Calculated properties

PBEsol gives a neutral Cu interstitial defect in trigonal Ga$_5$InPAs$_5$ in P3m1 (36-atom host supercell) a largest displacement of a host atom of 0.122 Å. LDA predicts that the (110) facet of tetragonal IrRu in P4/mmm (7.7 Å slab) has a work function of 5.35 eV. PBEsol gives Ag3NbTe2S2 in Cmm2 a mean separation ⟨d⟩ between tellurium and its 4 closest neighbors of 2.720 Å. PBE gives the (100) facet of monoclinic NiCoSi$_4$ in C2/m (18.7 Å slab) an E$_{surf}$ of 1.25 J m⁻². PBE+D3(BJ) gives a sheet of monoclinic LaNdBr$_4$ in C2/m (1 ML) a work function of 3.88 eV. HSE06@PBE gives the (100) facet of orthorhombic Ga$_2$PAs in Pmn2$_1$ (5.9 Å slab) a computed E$_{gap}$ of 0.86 eV. Experiment gives bulk Ga2PAs (alloy, F-43m) a band gap of 2.0 eV (300 K). PBE predicts that the (11$\bar{2}$0) facet of β-TeO$_3$ (12.6 Å slab) has an E$_{surf}$ of 1.01 J m⁻². PBE gives a neutral Si vacancy defect (site 2 of 4) in trigonal Sn$_2$Si$_4$C$_3$Ge$_3$ in P3m1 (36-atom supercell, referenced to the pure elements) (remark: doubtful: it includes the strain energy of another functional's geometry) an E$_{form}$ of 1.13 eV. r²SCAN gives the (110) facet of tetragonal CuMnAl$_2$ in P4/mmm (7.9 Å slab) a N(E) within ~0.2 eV of E$_F$ of 0.408 states/eV per atom, a spin polarisation in the vicinity of the Fermi level of -30.12 % and a max. atomic spin moment m$_s$ of 3.422 μB. PBEsol predicts that ZnCd3O4 in Pm-3m has a cell volume per atom of 12.4 Å^3/atom. PBE0 gives Cd3HgTe4 in P-43m a computed E$_{gap}$ of 1.64 eV. In the lab, Cd0.75Hg0.25Te (alloy, F-43m) shows an optical gap of 1.03 eV (film, electrodeposited, annealed at 300 C, optical absorption). SevenNet-l3i5 (machine-learned potential) gives MoNiSi in F-43m a cell volume per atom of 14.6 Å^3/atom. r2SCAN+SOC gives the (010) facet of orthorhombic InSc$_2$N$_3$ in Immm (4.6 Å slab) (remark: doubtful: it includes the strain energy of another functional's geometry) an E$_{surf}$ of 1.13 J m⁻². PBE predicts that orthorhombic Pt$_4$PdLa in Cmmm (remark: doubtful: it includes the strain energy of another functional's geometry) has a formation energy per atom of -0.68 eV atom⁻¹. PBE+D3(BJ) predicts that trigonal SnTiS$_4$ in P$\bar{3}$m1 (-0.8% biaxial strain in the (0001) plane) has a cell parameter a of 3.503 Å and a unit cell dimension c of 11.41 Å. PBE predicts that a sheet of GeTe has a harmonic mean of the directional hole effective masses of 0.137 m0. r²SCAN gives the (110) surface of zinc-blende GaN in F-43m (6.4 Å film) an E$_{vac}$ − E$_{VBM}$ of 5.99 eV. In experiments on GaN (P63mc), the ionisation energy is 7.5 eV (p-type; sum of electron affinity and band gap). TPSS predicts that triclinic PtPd$_3$Se$_4$S$_4$ in P$\bar{1}$ (remark: doubtful: it includes the strain energy of another functional's geometry) has a PdSeS–PtSeS mixing energy (P21/c endmembers as reference) of -0.348 meV/atom. PBEsol gives a neutral B-on-Al antisite (site 2 of 3) in Al3B5N8 in Cm (32-atom cell, from the pure elements) an E$_{form}$ of -0.27 eV. r²SCAN gives Ti substituting for Sc (site 1 of 2) in YSc4N5 in Immm (12.5% Ti) a cell parameter a of 3.210 Å, a unit-cell parameter b of 4.582 Å, a unit cell dimension c of 16.13 Å, a mean distance between the dopant and its 6 nearest neighbours of 2.184 Å and a volume change per atom of -2.244 %. PBEsol gives rhombohedral AlInO$_3$ in R3c (remark: without LO-TO splitting) a highest-frequency Γ mode without LO–TO splitting of 676 cm⁻¹. PBE+D3 gives rhombohedral Ga$_3$InCdMgO$_8$ in R3m a cell volume per atom of 11.9 Å^3/atom. PET-OMAD-S+D3(BJ) (machine-learned potential) gives CsRbPdBrCl5 in Imm2 a transverse wave speed c$_T$ in a polycrystalline solid of 1.579 km s⁻¹ and a Debye temperature Θ$_D$ from the average sound velocity of 175.9 K. PW91 predicts that hexagonal GeHfO$_4$ in P6$_3$mc has a computed largest energy gap near the Fermi level of 4.658 eV and a computed electronic gap between occupied and empty levels of 4.658 eV.